{"compound": "In₃Ga₃P₄As₂", "space_group": "C222", "system": "(2,2) superlattice", "method": "HSE06 hybrid DFT", "density [g/cm³]": 4.811, "mean distance to the nearest neighbour [Å]": 2.465, "lattice constant a [Å]": 5.734, "lattice constant b [Å]": 17.23, "lattice constant c [Å]": 11.56, "mean distance from In to its 4 nearest neighbours [Å]": 2.557}
{"compound": "PNBrCl", "space_group": "Cm", "system": "2 + 2 superlattice", "method": "HSE06+D3", "density [g/cm³]": 2.470, "mean distance to the nearest neighbour [Å]": 1.824, "lattice constant a [Å]": 7.069, "lattice constant b [Å]": 12.41, "lattice constant c [Å]": 9.832, "β of the conventional cell [°]": 90.14}
{"compound": "AcHFI", "space_group": "R3m", "method": "r2SCAN+D3(BJ)", "density [g/cm³]": 6.687, "mean distance to the nearest neighbour [Å]": 2.688, "lattice constant a [Å]": 4.238, "lattice constant c [Å]": 17.91, "mean distance from F to its 6 nearest neighbours [Å]": 2.587}
{"compound": "HfZrO₄", "space_group": "P2₁", "system": "(2,2) superlattice", "method": "HSE06 hybrid DFT", "density [g/cm³]": 8.234, "mean distance to the nearest neighbour [Å]": 2.070, "lattice constant a [Å]": 5.182, "lattice constant b [Å]": 3.761, "lattice constant c [Å]": 6.906, "β of the conventional cell [°]": 90.01}
{"compound": "Au₂NiRhO₄", "space_group": "R3̄m", "system": "(2,2) superlattice", "method": "r2SCAN meta-GGA", "density [g/cm³]": 10.62, "mean distance to the nearest neighbour [Å]": 2.019, "lattice constant a [Å]": 3.029, "lattice constant c [Å]": 73.14, "mean distance from Rh to its 6 nearest neighbours [Å]": 2.034, "mean distance from Ni to its 6 nearest neighbours [Å]": 1.994}
{"compound": "Zn2SnGeAs4", "space_group": "I-4", "system": "1 + 1 superlattice", "method": "HSE06 hybrid DFT", "remark": "doubtful: a label or description may not fit the structure that was computed", "density [g/cm³]": 5.360, "mean distance to the nearest neighbour [Å]": 2.475, "lattice constant a [Å]": 5.787, "lattice constant c [Å]": 11.50, "mean distance from Sn to its 4 nearest neighbours [Å]": 2.606, "mean distance from Ge to its 4 nearest neighbours [Å]": 2.448}
{"compound": "B2 VRu", "space_group": "Pm-3m", "method": "r2SCAN meta-GGA", "density [g/cm³]": 9.442, "mean distance to the nearest neighbour [Å]": 2.590, "lattice constant a [Å]": 2.990, "mean distance from Ru to its 12 nearest neighbours [Å]": 2.723, "experiment": "a = 2.99 Å (diffraction)"}
{"compound": "Rh₆IrPt", "space_group": "P4/mmm", "system": "(1,1) superlattice", "method": "r2SCAN meta-GGA", "density [g/cm³]": 14.88, "mean distance to the nearest neighbour [Å]": 2.689, "lattice constant a [Å]": 3.827, "lattice constant c [Å]": 7.659, "mean distance from Pt to its 12 nearest neighbours [Å]": 2.723, "mean distance from Ir to its 12 nearest neighbours [Å]": 2.691}
{"compound": "In₂GaAlAs₄", "space_group": "Cm", "method": "r2SCAN meta-GGA", "density [g/cm³]": 5.080, "mean distance to the nearest neighbour [Å]": 2.500, "lattice constant a [Å]": 13.85, "lattice constant b [Å]": 4.166, "lattice constant c [Å]": 7.207, "β of the conventional cell [°]": 100.0}
{"compound": "TaNbV₂Cr₂", "space_group": "P4̄m2", "system": "(2,2) superlattice", "method": "r2SCAN meta-GGA", "density [g/cm³]": 9.268, "mean distance to the nearest neighbour [Å]": 2.577, "lattice constant a [Å]": 4.959, "lattice constant c [Å]": 6.990, "mean distance from Cr to its 6 nearest neighbours [Å]": 2.453, "mean distance from V to its 6 nearest neighbours [Å]": 2.501}
{"compound": "LiNaTaNbSe6", "space_group": "Cm", "system": "1 + 1 superlattice", "method": "r2SCAN meta-GGA", "density [g/cm³]": 3.753, "mean distance to the nearest neighbour [Å]": 2.464, "lattice constant a [Å]": 11.54, "lattice constant b [Å]": 7.395, "lattice constant c [Å]": 8.064, "β of the conventional cell [°]": 90.12}
{"compound": "TiBrClI2", "space_group": "Cmmm", "system": "2 + 2 superlattice", "method": "HSE06+D3", "density [g/cm³]": 4.191, "mean distance to the nearest neighbour [Å]": 2.506, "lattice constant a [Å]": 8.537, "lattice constant b [Å]": 9.891, "lattice constant c [Å]": 15.65, "mean distance from Br to its nearest neighbour [Å]": 2.393}
{"compound": "chalcopyrite ZnSnAs₂", "method": "HSE06 hybrid DFT", "density [g/cm³]": 5.445, "mean distance to the nearest neighbour [Å]": 2.516, "lattice constant a [Å]": 5.880, "lattice constant c [Å]": 11.78, "mean distance from As to its 4 nearest neighbours [Å]": 2.549, "experiment": "density = 5.53 g/cm³ (298 K, pycnometry), a = 5.851, c = 11.704 Å (chalcopyrite, 298 K)"}
{"compound": "PdPtIn₃Ga", "space_group": "Pma2", "system": "(2,2) superlattice", "method": "r2SCAN meta-GGA", "remark": "doubtful: differences from other cells or methods may come from unequal k-meshes, smearings or other settings", "density [g/cm³]": 9.464, "mean distance to the nearest neighbour [Å]": 2.718, "lattice constant a [Å]": 8.865, "lattice constant b [Å]": 6.382, "lattice constant c [Å]": 8.879, "mean distance from Pt to its 8 nearest neighbours [Å]": 2.733}
{"compound": "BaSrIn2Sn2H2", "space_group": "Pm", "system": "1 + 1 superlattice", "method": "HSE06 hybrid DFT", "density [g/cm³]": 5.576, "mean distance to the nearest neighbour [Å]": 2.353, "lattice constant a [Å]": 5.359, "lattice constant b [Å]": 4.725, "lattice constant c [Å]": 8.162, "β of the conventional cell [°]": 90.17}
{"compound": "YPt2Ge", "space_group": "P63/mmc", "method": "r2SCAN meta-GGA", "density [g/cm³]": 12.29, "mean distance to the nearest neighbour [Å]": 2.697, "lattice constant a [Å]": 4.342, "lattice constant c [Å]": 9.126, "mean distance from Ge to its 6 nearest neighbours [Å]": 2.618}
{"compound": "ScPtPdCd", "space_group": "I4̄m2", "method": "r2SCAN meta-GGA", "density [g/cm³]": 11.10, "mean distance to the nearest neighbour [Å]": 2.843, "lattice constant a [Å]": 4.286, "lattice constant c [Å]": 7.471, "mean distance from Cd to its 12 nearest neighbours [Å]": 2.905}
{"compound": "SnPbTe₂", "space_group": "P3̄m1", "system": "(3,3) superlattice", "method": "r2SCAN meta-GGA", "density [g/cm³]": 7.046, "mean distance to the nearest neighbour [Å]": 3.242, "lattice constant a [Å]": 4.474, "lattice constant c [Å]": 23.70, "mean distance from Pb to its 6 nearest neighbours [Å]": 3.278, "mean distance from Sn to its 6 nearest neighbours [Å]": 3.226}
{"compound": "RbCuC₂", "space_group": "P4₂/mmc", "method": "HSE06 hybrid DFT", "density [g/cm³]": 2.764, "mean distance to the nearest neighbour [Å]": 1.913, "lattice constant a [Å]": 4.942, "lattice constant c [Å]": 8.511, "mean distance from Rb to its 8 nearest neighbours [Å]": 3.320, "experiment": "a = 4.918 Å (X-ray powder diffraction)"}
{"compound": "MgCdScN", "space_group": "P2/c", "system": "2 + 2 superlattice", "method": "r2SCAN meta-GGA", "density [g/cm³]": 4.513, "mean distance to the nearest neighbour [Å]": 2.402, "lattice constant a [Å]": 7.800, "lattice constant b [Å]": 6.631, "lattice constant c [Å]": 5.750, "β of the conventional cell [°]": 104.5}
{"compound": "Li₄Ni", "space_group": "I4/mmm", "method": "DFT (PBEsol)", "density [g/cm³]": 1.898, "mean distance to the nearest neighbour [Å]": 2.571, "lattice constant a [Å]": 2.647, "lattice constant c [Å]": 21.60, "mean distance from Li to its 12 nearest neighbours [Å]": 2.853}
{"compound": "PdAuSn₈", "space_group": "C222", "system": "(1,1) superlattice", "method": "r2SCAN meta-GGA", "density [g/cm³]": 8.385, "mean distance to the nearest neighbour [Å]": 2.816, "lattice constant a [Å]": 6.499, "lattice constant b [Å]": 11.69, "lattice constant c [Å]": 6.533, "mean distance from Au to its 8 nearest neighbours [Å]": 2.896}
{"compound": "NiPtCu₆", "space_group": "I4mm", "system": "(1,1) superlattice", "method": "r2SCAN meta-GGA", "density [g/cm³]": 11.11, "mean distance to the nearest neighbour [Å]": 2.514, "lattice constant a [Å]": 3.671, "lattice constant c [Å]": 14.09, "mean distance from Pt to its 12 nearest neighbours [Å]": 2.599, "mean distance from Ni to its 12 nearest neighbours [Å]": 2.524}
{"compound": "Mg₂Zn₄S₄TeSe", "space_group": "Cm", "method": "r2SCAN meta-GGA", "density [g/cm³]": 3.951, "mean distance to the nearest neighbour [Å]": 2.380, "lattice constant a [Å]": 20.78, "lattice constant b [Å]": 4.000, "lattice constant c [Å]": 6.914, "β of the conventional cell [°]": 109.4}
{"compound": "MgHfZr", "space_group": "P2/m", "system": "1 + 1 superlattice", "method": "r2SCAN meta-GGA", "density [g/cm³]": 7.068, "mean distance to the nearest neighbour [Å]": 3.103, "lattice constant a [Å]": 5.572, "lattice constant b [Å]": 3.214, "lattice constant c [Å]": 7.933, "β of the conventional cell [°]": 103.5}
{"compound": "Cd3Zn3SeSTe4", "space_group": "Pm", "system": "1 + 1 superlattice", "method": "r2SCAN meta-GGA", "density [g/cm³]": 5.508, "mean distance to the nearest neighbour [Å]": 2.581, "lattice constant a [Å]": 7.560, "lattice constant b [Å]": 4.324, "lattice constant c [Å]": 10.65, "β of the conventional cell [°]": 90.01}
{"compound": "HfZrIn₆", "space_group": "I4mm", "system": "(1,1) superlattice", "method": "r2SCAN meta-GGA", "density [g/cm³]": 8.978, "mean distance to the nearest neighbour [Å]": 3.054, "lattice constant a [Å]": 4.318, "lattice constant c [Å]": 19.02, "mean distance from Zr to its 12 nearest neighbours [Å]": 3.167, "mean distance from Hf to its 12 nearest neighbours [Å]": 3.152}
{"compound": "Cr₂CN", "space_group": "C2/m", "system": "(2,2) superlattice", "method": "r2SCAN meta-GGA", "density [g/cm³]": 6.596, "mean distance to the nearest neighbour [Å]": 2.023, "lattice constant a [Å]": 4.684, "lattice constant b [Å]": 2.704, "lattice constant c [Å]": 10.34, "β of the conventional cell [°]": 90.00}
{"compound": "TaAsP", "space_group": "Cm", "method": "r2SCAN meta-GGA", "density [g/cm³]": 9.349, "mean distance to the nearest neighbour [Å]": 2.517, "lattice constant a [Å]": 9.127, "lattice constant b [Å]": 3.354, "lattice constant c [Å]": 7.663, "β of the conventional cell [°]": 119.7}
{"compound": "NbCuNi", "space_group": "Pma2", "system": "(2,2) superlattice", "method": "DFT (PBEsol)", "density [g/cm³]": 9.215, "mean distance to the nearest neighbour [Å]": 2.499, "lattice constant a [Å]": 4.793, "lattice constant b [Å]": 6.751, "lattice constant c [Å]": 4.793, "mean distance from Cu to its 6 nearest neighbours [Å]": 2.393}
{"compound": "TaSi", "space_group": "Pnma", "method": "r2SCAN meta-GGA", "density [g/cm³]": 11.43, "mean distance to the nearest neighbour [Å]": 2.495, "lattice constant a [Å]": 6.408, "lattice constant b [Å]": 3.826, "lattice constant c [Å]": 4.953, "mean distance from Ta to its 7 nearest neighbours [Å]": 2.638}
{"compound": "Mg₄S₂SeTe", "space_group": "P4̄m2", "method": "HSE06 hybrid DFT", "density [g/cm³]": 2.939, "mean distance to the nearest neighbour [Å]": 2.527, "lattice constant a [Å]": 4.205, "lattice constant c [Å]": 11.76, "mean distance from Mg to its 4 nearest neighbours [Å]": 2.569}